orthorhombic In₄GaP₂As₃ in Imm2, +3% biaxial strain in the (100) plane; r2SCAN+rVV10 (remark: doubtful: so small a gap may close between the k-points); calculated energy band gap: 0.03 eV
CdZn3Te4 in Pm; PBE0@PBE; calculated energy band gap: 2.67 eV
wurtzite CdTe; DFT-PBE; calculated energy band gap: 0.56 eV [experimental value: CdTe (wurtzite, P63mc): band gap 1.53 eV (nanostructure, micro-photoluminescence)]
trigonal BeZn₃S₄ in P3m1; PBE0@PBE; calculated energy band gap: 4.56 eV
hexagonal ScAl₃C₃ in P6₃/mmc; DFT-HSE06; calculated energy band gap: 0.76 eV
rhombohedral In₂Al₃As₄Sb in R3m, +1.6% uniaxial strain along [11-20]; DFT-PBEsol; calculated energy band gap: 0.19 eV
cubic SrSnO₃; DFT (LDA); calculated energy band gap: 1.18 eV [experimental value: SrSnO3 (Pnma): optical gap 3.88 eV (298 K, direct allowed, undoped sample, UV-visible absorption)]
orthorhombic Mg₃SeTe₂ in Imm2, +1.5% biaxial strain in the (010) plane; DFT (LDA); calculated energy band gap: 2.08 eV
tetragonal MgGeP₂ in I4̄2d, on the lattice of MgSiP2; GLLB-SC; calculated energy band gap: 2.25 eV [experimental value: unstrained MgGeP2 (sphalerite, F-43m): band gap 2.0 eV]
trigonal Mg₃Zn₂CdO₆ in P31m; HSEsol; calculated energy band gap: 2.87 eV
monoclinic Ag₃Cu₂Cl₅ in C2/m; DFT (LDA); calculated energy band gap: 0.59 eV
orthorhombic Zr₃Ge₃N₈ in Imm2, -1% uniaxial strain along [001]; DFT-PBEsol; calculated energy band gap: 0.63 eV
rhombohedral BiI3 in R-3; DFT (LDA); calculated energy band gap: 2.23 eV [experimental value: band gap 1.7 eV (direct)]
SnSe, freestanding sheet, on the lattice of GeSe; HSE06@PBE; calculated energy band gap: 1.38 eV
orthorhombic VWN₂ in Pmm2, +1.6% biaxial strain in the (001) plane; WC; calculated energy band gap: 0.00 eV
trigonal Sc₂AlN₃ in P3̄m1, +3% uniaxial strain along [1-100], other dimensions held; DFT-HSE06; calculated energy band gap: 1.42 eV
trigonal Cd₄SSeTe₂ in P3m1, P3m1 order with 30% unlike pairs; DFT-HSE06; calculated energy band gap: 0.91 eV
trigonal Ga₄TeSe₃ in P3m1; GW (G0W0 from PBEsol); calculated energy band gap: 1.14 eV
rock-salt CaSe in Fm-3m, +1.2% uniaxial strain along [111]; PBE0; calculated energy band gap: 3.73 eV [experimental value: unstrained CaSe (NaCl type, Fm-3m): band gap 3.85 eV (single crystal, 2 K, indirect, X conduction band to Γ valence band)]
rhombohedral MoSeTe in R3m, -1.2% biaxial strain in the (0001) plane; DFT-r2SCAN; calculated energy band gap: 0.71 eV
monoclinic NbTi₃Si₃Ge in Pm, +1% uniaxial strain along [100]; DFT-PBEsol; calculated energy band gap: 0.00 eV
monoclinic Mg₂CdCaS₄ in Cm; DFT-PBEsol; calculated energy band gap: 2.46 eV
orthorhombic Ni₂InSb in Pmn2₁, -4.5% uniaxial strain along [001], other dimensions held; RPBE; calculated energy band gap: 0.00 eV
CdZn3O4 in Cm, on the lattice of MgZn3O4; rSCAN; calculated energy band gap: 0.85 eV [experimental value: CdZn3O4 (alloy, P63mc): band gap 2.46 eV (film, near-band-edge luminescence)]